Calculated properties

trechmannite (AgAsS2) was studied in r2SCAN (remark: no self-trapped carrier was found), where its STH binding energy equals 0.00 eV.
The (11-1) surface of HfZrO4 in P21/c was studied in r2SCAN, where its surface energy γ equals 1.29 J/m^2.
Within r2SCAN, the (100) face of orthorhombic zirconium iridium silicide (ZrIrSi) in Pnma is found to have a surface energy γ of 2.40 J/m^2.
β-GaSe in P63/mmc was studied in HSE06+D3, where its theoretical E_g equals 1.76 eV. In the lab, GaSe (P63/mmc) shows a band gap of 2.0 eV.
Ti2TlC in P63/mmc was studied in r2SCAN, where its mean atomic volume equals 15.3 Å^3/atom.
The (112) surface of Pt3Si4 in C2/m was studied in r2SCAN (remark: perhaps lowered by a distortion), where its surface energy γ equals 1.07 J/m^2.
cubic potassium tin selenide (K2Sn2Se3) in I213 was studied in r2SCAN+rVV10, where its crystal density equals 3.82 g/cm3, its formation energy with respect to competing phases equals 70 meV atom⁻¹ and its cohesive energy (E_coh) equals 3.27 eV atom⁻¹.
The (0001) face of hexagonal CaCu2In intermetallic in P63/mmc was studied in RPBE, where its adsorption energy of atomic carbon at the GGA-RPBE level equals 3.24 eV.